Calculations on In2AlGaO6 (space group R-3) (at 15 GPa) with rev-vdW-DF2 yield an electron band mass of 0.25 m0.

With PBE+U, we obtain for FeO₆ScSr₃ (space group R3̄c) a highest spin moment of any atom of 4.230 μB.

With PET-OMat-S (machine-learned potential), we obtain for FeGaMo (space group I4mm) a lowest zone-center optical phonon frequency (negative if imaginary) of 175.6 1/cm.

With MACE-MPA-0 (machine-learned potential), we obtain for CCo₃Hg (space group Pm3̄m) a bulk modulus of 183 GPa.

Calculations on moncheite (PtTe₂) with revTPSS (remark: doubtful: it includes the strain energy of another functional's geometry) yield an E_form of -0.35 eV per atom. Experiment gives it a formation enthalpy of -81 kJ/mol (powder, 298.15 K, calorimetry).

With GGA-PBEsol, we obtain for AgCuLiS₂ (space group I4̄m2) (under 4 GPa pressure) a calculated E_gap of 0.00 eV.

Calculations on Bi₃O₇P (space group P1̄) with GGA-PBE yield a crystal density of 8.331 g/cm³, a mean nearest-neighbour (NN) spacing of 1.927 Å, a lattice constant a of 6.173 Å, a unit cell dimension b of 7.203 Å, a unit cell dimension c of 7.445 Å and an average nearest-neighbor distance at the 6-coordinate P site of 1.772 Å.

With rev-vdW-DF2, we obtain for OPb (space group Fm3̄m) an E_form of -1.10 eV per atom. In the lab, OPb (phase not stated) shows a formation enthalpy of -217.32 kJ/mol (298.15 K).

With GGA-PBEsol, we obtain for ordered Ga₀.₁₂₅Al₀.₈₇₅N (space group P4/mmm) an electron band mass of 0.68 m0.

Calculations on AlO₆ScY₂ (space group P6̄m2) with GGA-PBE yield an average volume per atom of 12.9 Å³ per atom.

Calculations on a two-dimensional crystal of SSeV with DFT-LDA (remark: doubtful) yield a D(E) averaged from about 0.2 eV below to about 0.2 eV above EF of 0.828 states/eV per atom and a highest spin moment of any atom of 0.149 μB.

With GGA-PBEsol, we obtain for GeBiInTe4 (space group I-4m2) an average volume per atom of 30.9 Å³ per atom.

Calculations on L12 Pt3In (space group Pm-3m) (-1.6% biaxial strain in the (111) plane) with r²SCAN yield a calculated E_gap of 0.00 eV. In the lab, unstrained Pt3In (Cu3Au type, Pm-3m) shows a band gap of 0 eV (a metal, no gap).

Calculations on AlN₂Nb (space group P3m1) with GGA-PBE yield a ρλ figure of merit for basal-plane transport of 16.89 10⁻¹⁶ Ω m² and a product of resistivity and electron mean free path along the c direction of 16.47 10⁻¹⁶ Ω m².

Calculations on CaCu₂O₄ (space group I4₁/a) with GGA-PBEsol yield an electron band mass of 2.89 m0.

With PBE+D3(BJ), we obtain for Ga₄In₄S₃Se₅ (space group P3m1) an average volume per atom of 25.7 Å³ per atom.

With GGA-PBEsol, we obtain for C₅Si₄Ti (space group R3m) (biaxially strained by -2% in the (0001) plane) a lattice constant a of 3.051 Å, a unit cell dimension c of 38.98 Å, a crystal density of 3.491 g/cm³, a mean nearest-neighbour (NN) spacing of 1.879 Å, a d_min(C–first shell) of 1.863 Å and a distance from carbon to the furthest atom in its first coordination sphere of 2.059 Å.

Calculations on MoN₂V (space group P4/mmm) (under 2.5 GPa pressure) with PET-OMat-S (machine-learned potential) yield an average volume per atom of 9.4 Å³ per atom.

With r²SCAN, we obtain for a sheet of WMoSe4 (remark: doubtful: the gap is so narrow that the bands may be crossed or inverted) a calculated E_gap of 0.05 eV.

Calculations on HfSnSe4 (space group Cmmm) with PET-OMAD-S (machine-learned potential) yield an average volume per atom of 26.2 Å³ per atom.

With WC, we obtain for B2 AgMg an average volume per atom of 17.8 Å³ per atom. Measurements on it find a volume of 18.00 Å³/atom (diffraction).

With PBE+D3(BJ), we obtain for beta-brass (CuZn) (space group Pm-3m) (remark: doubtful: it includes the strain energy of another functional's geometry) an E_form of -0.10 eV per atom. In the lab, it shows a formation enthalpy of -23.45 kJ/mol (β′, 298 K).

With GGA-PBEsol, we obtain for LaO₃Sc (space group P3m1) (under 16 GPa pressure) (remark: doubtful) a harmonic average of the effective mass of holes over crystal directions of 1.116 m0.

Calculations on a two-dimensional crystal of ReS₄W (-1% uniaxial strain along the shortest lattice vector) with DFT-LDA yield a work function φ of 4.60 eV.